DFT results

| compound | symmetry | case | experiment | theory | remark | result |
|---|---|---|---|---|---|---|
| orthorhombic CdZn₄SSe₄ | Imm2, no. 44 | shear strain of +1.2% between the [001] and [100] directions | - | GGA-PBE | - | mean electron effective mass 0.10 electron masses |
| SrCaRu2O6 | I-42m | +3% uniaxial strain along [100] | - | GGA-PBE | - | lattice constant c 7.951 Å; density 5.791 g/cm³; mean distance to the nearest neighbour 2.099 Å; shortest distance from Sr to its first shell of neighbours 2.571 Å; longest distance from Sr to its first shell of neighbours 2.830 Å; mean transverse strain -0.931 % |
| tetragonal SrLaAlO₄ | I4mm, no. 107 | - | - | PET-OMat-S (machine-learned potential) | - | volume 12.9 Å³ per atom |
| tetragonal ZrSiO₄ | P4̄m2, no. 115 | - | ZrSiO4 (phase not stated): band gap = 6.5 eV | GW (G0W0 from PBE) | - | theoretical band gap 3.66 eV |
| tetragonal Ba₄SrO₅ | I4/mmm, no. 139 | - | - | SCAN | doubtful: it includes the strain energy of another functional's geometry | formation energy -2.79 eV per atom |
| rhombohedral CuTiO₂ | R3̄m, no. 166 | - | - | GGA-PBEsol | - | lattice constant a 2.914 Å; lattice constant c 17.88 Å; density 5.434 g/cm³; mean distance to the nearest neighbour 1.900 Å |
| orthorhombic HfNb₃S₄O₄ | Cmmm, no. 65 | - | - | MACE-MPA-0 (machine-learned potential) | without LO-TO splitting | highest zone-center phonon frequency 502 cm⁻¹ |
| MnCoPtNi | Pmmm | +4.5% biaxial strain in the (001) plane | - | GGA-PBE | - | net magnetic moment 1.55 μB per atom |
| Hf2SSe3 | P3m1 | -0.5% biaxial strain in the (0001) plane | - | PBE+D3(BJ) | - | lowest optical phonon at the zone centre (negative if imaginary) 23.87 cm⁻¹ |
| layered Li₂MnO₃ | C2/m, no. 12 | +1.6% [010] uniaxial strain, lateral dimensions fixed | - | LDA | doubtful | hole mass (harmonic mean over directions) 3.183 m_e |
| FeNiSn2 | P6/mmm | at 3 GPa | - | PET-OMat-S (machine-learned potential) | - | volume 17.3 Å³ per atom |
| hexagonal W₃MoS₈ | P6̄m2, no. 187 | +2.4% [0001] uniaxial strain, lateral dimensions fixed | Mo0.25W0.75S2 (alloy, P63/mmc): optical gap = 1.9 eV (1 layer, reflectance contrast at room temperature) | LDA | - | theoretical smallest direct gap 1.512 eV |